First-principles data

EAM (force field) gives CuAuMg₆ (space group P4/mmm) (remark: without LO-TO splitting) a highest zone-center phonon frequency of 309 cm-1.
PBEsol gives OsMg₂H₆ (space group Fm-3m) (+1.5% biaxial strain in the (111) plane) (remark: without LO-TO splitting) a highest zone-center phonon frequency of 2083 cm-1.
EAM (force field) predicts that L12 PdCu3 (space group Pm-3m) (remark: without LO-TO splitting) has a highest zone-center phonon frequency of 252 cm-1.
PET-OMAD-S (machine-learned potential) gives Cd₂PtLi (space group Fm-3m) (on the lattice of LiPtIn2) (remark: without LO-TO splitting) a highest zone-center phonon frequency of 298 cm-1.
r2SCAN gives Zn2SSe (space group Pmn21) (remark: without LO-TO splitting) a highest zone-center phonon frequency of 319 cm-1.
MACE-MPA-0 (machine-learned potential) gives Al₄NPAs₂ (space group Cm) (remark: without LO-TO splitting) a highest zone-center phonon frequency of 567 cm-1.
SevenNet-0 (machine-learned potential) predicts that AlB2-type TiB2 (space group P6/mmm) (-2% biaxial strain in the (11-20) plane) (remark: without LO-TO splitting) has a highest zone-center phonon frequency of 891 cm-1.
PBEsol gives PtTaSi (space group F-43m) (remark: without LO-TO splitting) a highest zone-center phonon frequency of 246 cm-1.
As measured, unstrained ZnS (F-43m) has a highest zone-centre phonon of 278 cm⁻¹ (at 16 K, by Raman scattering). PET-OMAD-S (machine-learned potential) gives zinc-blende ZnS (-1.6% uniaxial strain along [001]) (remark: without LO-TO splitting) a highest zone-center phonon frequency of 281 cm-1.
PBE gives HgSiNP (space group P3m1) (-0.75% uniaxial strain along [11-20]) (remark: without LO-TO splitting) a highest zone-center phonon frequency of 915 cm-1.
MACE-MPA-0 (machine-learned potential) predicts that B2 AlIr (space group Pm-3m) (-3% uniaxial strain along [111], other dimensions held) (remark: without LO-TO splitting) has a highest zone-center phonon frequency of 324 cm-1.
PET-OMAD-S (machine-learned potential) gives an ultrathin sheet of GeSe (-2% biaxial strain in its plane) (remark: without LO-TO splitting) a highest zone-center phonon frequency of 220 cm-1.
GFN1-xTB (tight binding) gives Ga₆P₄SbAs (space group Cm) (on the lattice of In6P4SbAs) (remark: without LO-TO splitting) a highest zone-center phonon frequency of 248 cm-1.
MACE-MPA-0 (machine-learned potential) predicts that CSiO4 (space group F-43m) (remark: without LO-TO splitting) has a highest zone-center phonon frequency of 1299 cm-1.
PET-OMAD-S (machine-learned potential) predicts that alpha-Ti (space group P6₃/mmc) (+2.25% uniaxial strain along [0001], other dimensions held) (remark: without LO-TO splitting) has a highest zone-center phonon frequency of 197 cm-1.
WC gives YCu (space group Pm-3m) (remark: without LO-TO splitting) a highest zone-center phonon frequency of 146 cm-1.
PBEsol gives ZnMgO₂ (space group Pm) (remark: without LO-TO splitting) a highest zone-center phonon frequency of 595 cm-1.
PBEsol gives SnGe (space group P6₃mc) (remark: without LO-TO splitting) a highest zone-center phonon frequency of 233 cm-1.
MACE-MPA-0 (machine-learned potential) gives Ta₂AgCuO₆ (space group R32) (remark: without LO-TO splitting) a highest zone-center phonon frequency of 850 cm-1.
PBEsol predicts that Cs₃Cl₂Br (space group Immm) (-3.6% uniaxial strain along [100]) (remark: without LO-TO splitting) has a highest zone-center phonon frequency of 121 cm-1.
In experiments on InP (F-43m), the highest zone-centre phonon is 305 cm⁻¹ (zinc blende, single crystal, 300 K, Raman scattering). LDA predicts that zinc-blende InP (remark: without LO-TO splitting) has a highest zone-center phonon frequency of 305 cm-1.
PBEsol predicts that CdY₂Se₄ (space group P3m1) (at 1 GPa) (remark: without LO-TO splitting) has a highest zone-center phonon frequency of 320 cm-1.
LDA predicts that Al₂NP (space group P3m1) (remark: without LO-TO splitting) has a highest zone-center phonon frequency of 652 cm-1.
LDA gives Bi₂SbTe₃ (space group P3m1) (remark: without LO-TO splitting) a highest zone-center phonon frequency of 158 cm-1.